We ran PBE on Cd4HgZnS6 (Cm) (at 2 GPa) and found that its electron band mass is 0.11 m_e. We ran PET-OMat-S (machine-learned potential) on Al₂InSc₂N₅ (No. 166) (R-3m chemical order, 25% hetero-pairs) and found that its formation energy from the elements is -1.14 eV per atom. We ran PET-OMAD-S (machine-learned potential) on SnSi₅Ge₆ (No. 115) and found that its formation energy from the elements is 0.04 eV per atom. When SnTi₂PbS₆ (No. 123) is calculated with PBEsol (remark: doubtful), the average DOS within approximately ±0.2 eV of the Fermi level is 0.306 states/eV per atom. When AuPtLa₂ (No. 38) (applied [010]–[100] shear of +2.4%) is calculated with PBEsol, the average DOS within approximately ±0.2 eV of the Fermi level is 0.815 states/eV per atom, the energy difference ΔE with respect to the unstrained lattice is 1.426 meV per atom and the tangential stress is 0.746 GPa. We ran LDA on vacancy-ordered double perovskite cesium tellurium chloride (No. 225) (-1.5% [110] uniaxial strain) and found that its energy difference ΔE with respect to the unstrained lattice is 0.605 meV per atom and its uniaxial stress (+ tensile, − compressive) is -0.470 GPa. When unstrained Si (Fd-3m) is measured, the volume is 20.02 Å³/atom (298 K, diffraction). When hexagonal diamond silicon (No. 194) (+1% biaxial strain parallel to (10-10)) is calculated with SCC-DFTB (tight binding), the mean atomic volume is 20.7 Å3/atom. We ran PBEsol on NbTiSi₂ (No. 71) (ε = -3.6% along [010], all other strain components zero) and found that its average DOS within approximately ±0.2 eV of the Fermi level is 0.535 states/eV per atom, its Fermi-surface average of v_F is 5.229 10⁵ m/s, its energy difference ΔE with respect to the unstrained lattice is 12.04 meV per atom and its uniaxial stress (+ tensile, − compressive) is -7.194 GPa.